Calculated properties

orthorhombic cesium cobalt oxide (CsCoO2) (#63) by r²SCAN => formation energy -1.43 eV per atom
trigonal magnesium zirconium iodide (MgZr2I6) (#164) by r2SCAN+rVV10 => net magnetic moment 0.00 μB per atom
tetragonal silver beryllium telluride (Ag2Be3Te4) (#115) by r2SCAN+rVV10 => net magnetic moment 0.00 μB per atom
Lu2O2Te (Pnma), no spin by r²SCAN => volume 18.6 Å³ per atom
tetragonal calcium magnesium selenide (Ca3MgSe4) (#123) by r2SCAN+rVV10 => net magnetic moment 0.00 μB per atom
c-boron arsenide by HSE06 => calculated least direct gap 4.11 eV, density 5.24 g/cm³, energy above competing phases 14 meV/atom [experimental value: smallest direct gap 4.12 eV (zinc blende, 300 K, spectroscopic ellipsometry), density 5.22 g/cm³ (zincblende, 300 K)]
tetragonal ordered Cd0.5Zn0.5S (#122) by r2SCAN+rVV10 => net magnetic moment 0.00 μB per atom
monoclinic CaO3(BrO3) (#9) by r²SCAN (remark: the magnetic order is undecided) => largest atomic moment 0.30 μB, magnetisation 0.00 T, lead of parallel spins over the best other order 0.0 meV per magnetic atom
rhombohedral rubidium dysprosium copper selenide (Rb2DyCuSe3) (#166) by HSE06 (remark: 4f levels left out) => calculated band gap 1.50 eV
Co2N (Pnnm) by r²SCAN => formation energy 0.19 eV per atom
rhombohedral intermetallic Cs3RbSn (#166) by r²SCAN => formation energy -0.03 eV per atom
tetragonal intermetallic Rh4Ga (#87) by GGA-PBE => formation energy -0.25 eV per atom
monoclinic lithium nickel oxide (LiNiO2) (#12) by r2SCAN+U => largest atomic moment 0.98 μB, magnetisation 0.00 T, lead of parallel spins over the best other order -7 meV per magnetic atom
Na2Be4CP2 (I4/mmm) by a fit to the RPA's screening (on r2SCAN's bands) => inverse range of the screening 1.27 Å⁻¹
NiSbO4 (Cmmm) by r²SCAN => largest atomic moment 1.00 μB, magnetisation 0.19 T, size of the spin polarisation at Fermi level 100 %, lead of parallel spins over the best other order 13 meV per magnetic atom
cubic ordered LiMg0.5Cd0.5 (#216) by r²SCAN => formation energy -0.18 eV per atom
orthorhombic magnesium platinum oxide (Mg2PtO4) (#74) by r²SCAN => formation energy -2.00 eV per atom
monoclinic strontium manganese bromide (SrMnBr4) (#10) by PBEsol+DMFT at 600 K, paramagnetic => largest instantaneous local moment along one axis by DMFT 4.88 μB, paramagnet's largest lasting local moment along one axis by DMFT 4.9 μB, gap of the paramagnet by DMFT 4.1 eV
cubic intermetallic HfAuGa (#216) by r²SCAN => volume 20.0 Å³ per atom
tetragonal rubidium cobalt oxide (RbCo2O4) (#82) by HSE06 => net magnetic moment 0.14 μB per atom
tetragonal cesium lithium tin arsenide (CsLiSnAs2) (#119) by r²SCAN => volume 28.5 Å³ per atom
Co3V2O10 (R-3m) by r²SCAN => density 3.76 g/cm³, energy above competing phases 129 meV/atom, cohesive energy 5.15 eV/atom, states at Fermi level 0.08 per eV per atom
cubic intermetallic ThAuAl (#216) by r²SCAN => net magnetic moment 0.00 μB per atom
rhombohedral strontium yttrium telluride (SrY2Te4) (#166) by GGA-PBE => volume 37.3 Å³ per atom